DFT results

compound & space group & case & expt. & functional & remark & result \\
\hline
V6O & No. 162 & - & - & PET-OMat-S (machine-learned potential) & - & C44 34.01 GPa; polycrystalline Poisson's ratio ν (Hill average) 0.291; longitudinal wave velocity of the polycrystalline aggregate 5.266 km s⁻¹; speed of sound (shear waves, polycrystal) 2.858 km s⁻¹; elastic Debye temperature θD 378.6 K \\
Y9In3O2 & No. 164 & - & - & MACE-MPA-0 (machine-learned potential) & - & C44 33.59 GPa; polycrystalline Poisson's ratio ν (Hill average) 0.255; longitudinal wave velocity of the polycrystalline aggregate 4.450 km s⁻¹; speed of sound (shear waves, polycrystal) 2.552 km s⁻¹; elastic Debye temperature θD 290.2 K \\
GaAl3P3As & No. 160 & - & - & GFN1-xTB (tight binding) & - & C44 30.70 GPa; polycrystalline Poisson's ratio ν (Hill average) 0.279; Vickers hardness predicted by an empirical model 5.287 GPa; longitudinal wave velocity of the polycrystalline aggregate 6.122 km s⁻¹; speed of sound (shear waves, polycrystal) 3.388 km s⁻¹; elastic Debye temperature θD 403.1 K \\
ScInSe2 & No. 164 & - & - & SG4 & - & C44 18.55 GPa; polycrystalline Poisson's ratio ν (Hill average) 0.293; longitudinal wave velocity of the polycrystalline aggregate 3.748 km s⁻¹; speed of sound (shear waves, polycrystal) 2.026 km s⁻¹; elastic Debye temperature θD 232.2 K \\
YGe3 & No. 139 & - & - & MACE-MPA-0 (machine-learned potential) & - & C44 39.20 GPa; polycrystalline Poisson's ratio ν (Hill average) 0.316 \\
ZnPd2In & No. 225 & - & - & WC & - & C44 67.42 GPa; polycrystalline Poisson's ratio ν (Hill average) 0.417 \\
WFe2Zn & No. 123 & - & - & PET-OMat-S (machine-learned potential) & doubtful: it relaxed to a cell whose proportions differ from the given one's by over 8% & C44 81.86 GPa; polycrystalline Poisson's ratio ν (Hill average) 0.407; longitudinal wave velocity of the polycrystalline aggregate 3.966 km s⁻¹; speed of sound (shear waves, polycrystal) 1.571 km s⁻¹; elastic Debye temperature θD 224.2 K \\
FeAu & No. 123 & - & - & EAM (force field) & - & C44 66.20 GPa; polycrystalline Poisson's ratio ν (Hill average) 0.367; longitudinal wave velocity of the polycrystalline aggregate 3.856 km s⁻¹; speed of sound (shear waves, polycrystal) 1.770 km s⁻¹; elastic Debye temperature θD 245.3 K \\
WO3 & No. 167 & on the lattice of TeO3 & unstrained WO3 (phase not stated): Debye temperature 380 K (1 to 55 K, calorimetric, heat capacity) & r2SCAN & - & C44 128.2 GPa; polycrystalline Poisson's ratio ν (Hill average) 0.121; longitudinal wave velocity of the polycrystalline aggregate 5.290 km s⁻¹; speed of sound (shear waves, polycrystal) 3.473 km s⁻¹; elastic Debye temperature θD 502.0 K \\
Nd2FeCoO6 & P4/mmm & - & - & PET-OMat-S (machine-learned potential) & - & C44 87.85 GPa; polycrystalline Poisson's ratio ν (Hill average) 0.239; longitudinal wave velocity of the polycrystalline aggregate 6.184 km s⁻¹; speed of sound (shear waves, polycrystal) 3.623 km s⁻¹; elastic Debye temperature θD 531.2 K \\
Mn14RuCo & No. 123 & - & - & MACE-MPA-0 (machine-learned potential) & - & C44 118.0 GPa; polycrystalline Poisson's ratio ν (Hill average) 0.275; longitudinal wave velocity of the polycrystalline aggregate 5.150 km s⁻¹; speed of sound (shear waves, polycrystal) 2.868 km s⁻¹; elastic Debye temperature θD 422.3 K \\
MgScZn & No. 129 & - & - & PET-OMat-S (machine-learned potential) & - & C44 51.43 GPa; polycrystalline Poisson's ratio ν (Hill average) 0.238; longitudinal wave velocity of the polycrystalline aggregate 5.109 km s⁻¹; speed of sound (shear waves, polycrystal) 2.997 km s⁻¹; elastic Debye temperature θD 363.1 K \\
FePdS2 & P-6m2 & - & - & MACE-MPA-0 (machine-learned potential) & - & C44 15.00 GPa; polycrystalline Poisson's ratio ν (Hill average) 0.387; longitudinal wave velocity of the polycrystalline aggregate 4.324 km s⁻¹; speed of sound (shear waves, polycrystal) 1.855 km s⁻¹; elastic Debye temperature θD 251.2 K \\
FeCu2Au & R-3m & - & - & EAM (force field) & - & C44 32.12 GPa; polycrystalline Poisson's ratio ν (Hill average) 0.391; longitudinal wave velocity of the polycrystalline aggregate 3.793 km s⁻¹; speed of sound (shear waves, polycrystal) 1.605 km s⁻¹; elastic Debye temperature θD 227.0 K \\
LiZrRhGe & No. 216 & - & - & LDA & - & C44 102.9 GPa; polycrystalline Poisson's ratio ν (Hill average) 0.299; longitudinal wave velocity of the polycrystalline aggregate 5.726 km s⁻¹; speed of sound (shear waves, polycrystal) 3.066 km s⁻¹; elastic Debye temperature θD 417.9 K \\
Fe7Al & No. 139 & - & - & r2SCAN & doubtful & C44 104.0 GPa; orbital magnetic moment μL of the most magnetic species 0.044 μB; polycrystalline Poisson's ratio ν (Hill average) 0.324; longitudinal wave velocity of the polycrystalline aggregate 5.941 km s⁻¹; speed of sound (shear waves, polycrystal) 3.034 km s⁻¹; elastic Debye temperature θD 443.5 K \\
MoAu7 & No. 187 & - & - & EAM (force field) & - & C44 21.51 GPa; polycrystalline Poisson's ratio ν (Hill average) 0.416; longitudinal wave velocity of the polycrystalline aggregate 3.325 km s⁻¹; speed of sound (shear waves, polycrystal) 1.260 km s⁻¹; elastic Debye temperature θD 165.1 K \\
half-Heusler ThRhSb & - & - & - & PBEsol & - & C44 37.08 GPa; polycrystalline Poisson's ratio ν (Hill average) 0.332; longitudinal wave velocity of the polycrystalline aggregate 4.264 km s⁻¹; speed of sound (shear waves, polycrystal) 2.139 km s⁻¹; elastic Debye temperature θD 246.2 K \\
Zr3NbIn2C2 & No. 156 & - & - & MACE-MPA-0 (machine-learned potential) & - & C44 74.97 GPa; polycrystalline Poisson's ratio ν (Hill average) 0.268; longitudinal wave velocity of the polycrystalline aggregate 5.723 km s⁻¹; speed of sound (shear waves, polycrystal) 3.222 km s⁻¹; elastic Debye temperature θD 409.1 K \\
Ga2AlAs2Bi & No. 156 & on the lattice of Ga2AlAs2Sb & - & PET-OMAD-S (machine-learned potential) & - & C44 23.46 GPa; polycrystalline Poisson's ratio ν (Hill average) 0.317; longitudinal wave velocity of the polycrystalline aggregate 4.062 km s⁻¹; speed of sound (shear waves, polycrystal) 2.103 km s⁻¹; elastic Debye temperature θD 240.6 K \\
Al3NP2 & P3m1 & on the lattice of Ga3NP2 & - & PET-OMat-S (machine-learned potential) & - & C44 42.97 GPa; polycrystalline Poisson's ratio ν (Hill average) 0.282; longitudinal wave velocity of the polycrystalline aggregate 7.577 km s⁻¹; speed of sound (shear waves, polycrystal) 4.172 km s⁻¹; elastic Debye temperature θD 530.7 K \\
RbGeBiI6 & No. 149 & - & - & PET-OMat-S+D3(BJ) (machine-learned potential) & - & C44 4.65 GPa; polycrystalline Poisson's ratio ν (Hill average) 0.388; longitudinal wave velocity of the polycrystalline aggregate 1.894 km s⁻¹; speed of sound (shear waves, polycrystal) 0.811 km s⁻¹; elastic Debye temperature θD 76.71 K \\
ZnTe & No. 160 & - & ZnTe (F-43m): Poisson's ratio 0.3 (isotropic average of measured elastic constants), longitudinal speed of sound 3.8 km/s (298 K), Debye temperature 225 K (from low-temperature elastic constants, on a single crystal) & PET-MAD-S 1.6+D3(BJ) (machine-learned potential) & - & C44 20.12 GPa; polycrystalline Poisson's ratio ν (Hill average) 0.291; longitudinal wave velocity of the polycrystalline aggregate 3.773 km s⁻¹; speed of sound (shear waves, polycrystal) 2.050 km s⁻¹; elastic Debye temperature θD 224.3 K \\
YMnPdGe2 & No. 119 & - & - & PET-OMat-S (machine-learned potential) & - & C44 47.09 GPa; polycrystalline Poisson's ratio ν (Hill average) 0.313; longitudinal wave velocity of the polycrystalline aggregate 4.547 km s⁻¹; speed of sound (shear waves, polycrystal) 2.373 km s⁻¹; elastic Debye temperature θD 300.4 K \\